Simulation summary

AuGeSb (F-43m)
functional: MS2
mean density of states in a window of roughly ±0.2 eV centred on EF: 0.256 states/eV per atom
mean carrier speed at the Fermi energy: 7.705 10⁵ m/s

scandium aluminate (ScAlO3) (P2_1/m)
functional: GAM
remark: without LO-TO splitting
top zone-centre optical mode: 772 cm⁻¹

BaPbTe2 (P4/mmm)
functional: PET-OMAD-S (machine-learned potential)
heat of formation: -1.02 eV per atom

In5GaAs3Sb3 (P3m1)
functional: MACE-MPA-0 (machine-learned potential)
bulk modulus B0: 45 GPa

W3Cr3C2N4 (P3m1)
functional: HSE12s
magnetization M: 0.68 Bohr magnetons per atom

magnesium orthogermanate (Mg2GeO4) (I-42d)
functional: SG4
remark: doubtful
orientationally averaged effective hole mass (harmonic average): 3.158 m₀

B2 CoGa, +3.6% [001] uniaxial strain, lateral dimensions fixed
functional: r2SCAN meta-GGA
remark: doubtful: the average over energy may be far from the value at the Fermi level itself, and can even change the other way
mean density of states in a window of roughly ±0.2 eV centred on EF: 0.576 states/eV per atom

Cr3C2 (Cmcm), +1% biaxial strain in the (001) plane
functional: DFT (PBEsol)
mean density of states in a window of roughly ±0.2 eV centred on EF: 0.713 states/eV per atom
strain energy per atom: 2.891 meV per atom
mean in-plane normal stress in the tension-positive convention: 5.604 GPa

YGaBr6 (Fm-3m)
functional: DFT (PBEsol)
calculated smallest direct gap: 0.856 eV

Sn2Mg2SeTe3 (R-3m)
functional: r2SCAN meta-GGA
calculated energy gap: 0.00 eV

orthorhombic germanium monosulfide
functional: r2SCAN+rVV10
longest S bond length in the first coordination shell: 2.435 Å

Zn3InAlTe6 (R3)
functional: PET-OMat-S (machine-learned potential)
volume: 32.2 Å³ per atom

Mn5B2 (C2/c), under uniaxial strain of +1% in the [010] direction
functional: CHGNet 0.3.0 (machine-learned potential)
strain energy per atom: 0.417 meV per atom
uniaxial stress (+ tensile, − compressive): 1.423 GPa

Sr2GeS3 (C2/c)
functional: GLLB-SC
orientationally averaged effective hole mass (harmonic average): 1.156 m₀

Ti2RuNiBi2 (I-42d)
functional: PBEsol+DMFT
largest lasting magnetic moment of any d shell in the paramagnetic regime: 0.025 μ_B
largest instantaneous d-shell magnetic moment: 1.614 μ_B

Ca2AlBiO6 (I4/m)
functional: r2SCAN meta-GGA
remark: doubtful
orientationally averaged effective hole mass (harmonic average): 1.758 m₀

Ga3Te2Se2 (C2/m)
functional: PET-OMat-S (machine-learned potential)
lowest Γ-point phonon frequency excluding acoustic modes (imaginary reported as negative): -45.54 cm⁻¹

C9H8ClNO3 (P-1)
functional: DFT-LDA
calculated smallest direct gap: 3.251 eV

6R-TaS2 (R3m)
functional: TM
mean density of states in a window of roughly ±0.2 eV centred on EF: 0.576 states/eV per atom

Ba4CaO5 (I4/m)
functional: rigid-ion Morse (force field)
bulk modulus B0: 63 GPa

silver antimony telluride (AgSbTe2) (R-3m)
functional: HSE06 hybrid DFT
mean density of states in a window of roughly ±0.2 eV centred on EF: 0.106 states/eV per atom
energy relative to the Cmmm phase: -82.42 meV per atom

Cd2PtO4 (Cmmm)
functional: DFT (PBEsol)
heat of formation: -0.92 eV per atom

In4Ga2N3As3 (P3m1), biaxially strained by +1.5% in the (0001) plane
functional: PET-OMat-S (machine-learned potential)
volume: 21.0 Å³ per atom

Ti3B2O (C2/m)
functional: PBEsol+DMFT
largest lasting magnetic moment of any d shell in the paramagnetic regime: 0.000 μ_B
largest instantaneous d-shell magnetic moment: 1.499 μ_B
quasiparticle mass enhancement factor m*/mb: 1.089

Mg2Hg2ZnSe5 (I-4m2)
functional: PET-MAD-S 1.6 (machine-learned potential)
polycrystalline shear modulus in the Voigt-Reuss-Hill approximation: 18.17 GPa
Young's modulus E in the Hill approximation: 48.55 GPa
elastic tensor component C11: 77.59 GPa
elastic tensor component C12: 26.95 GPa
elastic tensor component C13: 42.62 GPa
elastic tensor component C33: 64.05 GPa

Y4SiO8 (C2/m), under 6 GPa
functional: mBJ
conduction-band effective mass: 1.47 m₀

NaCaIrH6 (P4/nmm)
functional: DFT-LDA
conduction-band effective mass: 0.51 m₀

LaIrGa2 (Cmcm)
functional: TM
mean density of states in a window of roughly ±0.2 eV centred on EF: 0.649 states/eV per atom

Bi2S2Te (Immm)
functional: DFT (PBEsol)
θD from elastic constants: 146.8 K

NbPt3S3Se5 (P3m1), +2.25% [0001] uniaxial strain, lateral dimensions fixed
functional: r2SCAN+D3(BJ)
calculated energy gap: 0.00 eV

Ni3In2Se2 (R-3m)
functional: TPSS
volume: 17.0 Å³ per atom

keatite (silica) (P4_32_12)
functional: Vashishta (force field)
volume: 13.6 Å³ per atom
observed: volume 13.34 Å³/atom (diffraction)